Simulation summary

GW (G0W0@PBE) run on BeBrCl (space group Pbam), uniaxial [001] strain of -3% finished: computed minimum direct energy gap = 8.450 eV
r²SCAN run on Ba2YNbO6 (space group Fm-3m), +1% biaxial strain in the (111) plane, other dimensions held (remark: without LO-TO splitting) finished: top zone-centre optical mode = 786 cm-1 [lab value: unstrained Ba2YNbO6 (Fm-3m): highest zone-centre phonon 806 cm⁻¹ (powder, Raman)]
mBJ run on gamma-HMnO2 (space group P21/c), [100]–[010] shear strain: +0.75% finished: net magnetic moment μ = 0.00 μB/atom
WC run on NbVO4 (niobium vanadium oxide) (space group Cmmm), uniaxial [001] strain of +1.5% finished: net magnetic moment μ = 0.33 μB/atom
PBE+D3(BJ) run on InGa3S4 (indium gallium sulfide) (space group P3m1) finished: orientationally averaged effective hole mass (harmonic average) = 0.353 m_e, G_H = 20.24 GPa, E_Hill = 50.54 GPa, C11 = 99.45 GPa, C12 = 29.25 GPa
TPSS run on CdZnS2 (cadmium zinc sulfide) (space group P3m1), lattice parameters set to CdZnSe2 values finished: computed minimum direct energy gap = 1.318 eV
GGA-PBEsol run on GaAl2P2Sb (space group Imm2) finished: m_e* = 0.16 m_e
MACE-MPA-0 (machine-learned potential) run on CoGeNiSi (space group Pmmm), external pressure of 6 GPa finished: cell volume per atom = 11.3 Å3/atom